1. RbSe [P31m, #157]: ωB97X calculated largest gap near E_F 6.207 eV, calculated E_LUMO − E_HOMO 6.207 eV
2. Hf3SnO8 [P2], In substituting for Hf (site 1 of 3), 1 in 6: r²SCAN calculated largest gap near E_F 4.251 eV, calculated E_LUMO − E_HOMO 0.000 eV
3. CoAlCl6, sheet: GGA-PBEsol E_vac − E_CBM 5.37 eV
4. NaCu3ZrTeSeS2 [Cm]: LDA average electron effective mass 0.29 m_e
5. Sc2InN3 [C2/c], neutral In-on-Sc antisite (site 2 of 2), 36-atom cell, from the pure elements: rev-vdW-DF2 (remark: doubtful: it includes the strain energy of another functional's geometry) defect formation enthalpy ΔH_f 4.73 eV
6. SrMg5In2 [Immm], (010) surface, 13.0 Å film: optB86b-vdW electronic DOS in a window of about ±0.2 eV centered on the Fermi energy 0.509 states/eV per atom
7. Al3In2Sc3N8 [P3m1, #156]: LDA calculated largest gap near E_F 1.445 eV, calculated E_LUMO − E_HOMO 1.445 eV
8. Bi2SrLi4 [R-3m, #166], (11-20)-oriented surface, d_slab = 11.9 Å: GGA-PBEsol ionization potential (IP) 3.95 eV
9. ZnAl3, (110) film, about 8 Å thick ({100} on the underlying cubic axes): r²SCAN electronic DOS in a window of about ±0.2 eV centered on the Fermi energy 0.409 states/eV per atom
10. TaHfSi [I4/mmm, #139], (001)-oriented surface, d_slab = 7.2 Å: GGA-PBEsol electronic DOS in a window of about ±0.2 eV centered on the Fermi energy 0.592 states/eV per atom
11. Pt4La3Ge2 [C2/m, #12], neutral vacant lanthanum site (VLa) (site 1 of 2), 27-atom simulation cell, with respect to the elemental phases: HSE (remark: doubtful: it includes the strain energy of another functional's geometry) defect formation enthalpy ΔH_f 4.79 eV
12. Pd7Mo [Fmmm, #69]: HSE electronic DOS in a window of about ±0.4 eV centered on the Fermi energy 0.616 states/eV per atom
13. delafossite CuGaO2 [R-3m]: HSE calculated bandgap energy 2.45 eV [experiment: band gap 2.55 eV (powder, optical absorption)]
14. Fe2GaSi [P4/mmm], Zn substituting for Si, 1 in 8: HISS (remark: doubtful) net magnetic moment of the simulation cell (spin only) 18.76 Bohr magnetons
15. CuAg [P4/nmm, #129], (001)-oriented surface, d_slab = 14.0 Å: HISS work function Φ 4.22 eV
16. NiFe2 [Cmcm, #63], (001)-oriented surface, d_slab = 3.4 Å: GGA-PBEsol total magnetic moment per atom 2.18 μB per atom